α-titanium nitride bromide
functional: DFT (LDA)
calculated band gap: 0.49 eV

Cd4Mg2S3Se3 (space group P-3m1), I substituting for S (next to 6 Mg), 1 in 9
functional: vdW-DF-C09
density of states within about 0.4 eV of the Fermi level: 0.054 states/eV per atom

NbW (space group Cmme), (010) surface, 4.6 Å film
functional: DFT-PBE
work function: 4.51 eV

NaAgClBr (space group R3m), (11-20)-oriented surface, film thickness 8.3 Å
functional: DFT-PBE
electron affinity: 3.30 eV

TiNbCN (space group R3m)
functional: DFT-PBEsol
lattice constant a: 3.061 Å
lattice constant c: 15.10 Å
density: 6.782 g/cm³
mean distance to the nearest neighbour: 2.146 Å
shortest distance between two atoms: 2.119 Å

zinc-blende CdSe (space group F-43m)
functional: HSE06@PBE
calculated smallest direct gap: 1.237 eV
measured: band gap = 1.7 eV (zincblende, 300 K)

phenacite-type germanium nitride
functional: DFT-PBEsol
calculated widest gap near the Fermi level: 1.799 eV
calculated gap between filled and empty levels: 1.799 eV

TiMo (space group Cmme), (010)-oriented surface, film thickness 9.1 Å
functional: DFT-PBEsol
density of states within about 0.2 eV of the Fermi level: 1.415 states/eV per atom

In3GaS4, two-dimensional (2D) nanosheet
functional: SevenNet-0 (machine-learned potential)
energy of formation: -0.56 eV/atom

δ-hafnium nitride, point defect Mo_Hf, substitution level 1/16
functional: MACE-MPA-0 (machine-learned potential)
substitution energy: 2.76 eV

In2PN (space group P-4m2), neutral In vacancy, 32-atom cell, from the pure elements
functional: DFT-PBE
defect formation energy: 3.20 eV

Sc2PBr3 (space group P4/mmm)
functional: PET-MAD-S 1.6 (machine-learned potential)
volume: 25.6 Å³/atom

MgZnSe2 (space group R3m), point defect P_Se (next to 3 Mg and 1 Zn), substitution level 1/14
functional: DFT (LDA)
remark: doubtful: the moment doesn't fit the electron count, so bands are partly filled on this k-mesh
calculated widest gap near the Fermi level: 1.381 eV
calculated gap between filled and empty levels: 0.000 eV

PtAu (space group P4/mmm)
functional: DFT (r2SCAN)
remark: doubtful
density of states within about 0.4 eV of the Fermi level: 0.699 states/eV per atom

AgP2BiSe6 (space group R-3)
functional: r²SCAN+D3(BJ)
volume: 25.6 Å³/atom
measured: volume = 25.30 Å³/atom (293 K, diffraction)

CdZnBr4 (space group P-1)
functional: PET-OMAD-S+D3(BJ) (machine-learned potential)
volume: 25.1 Å³/atom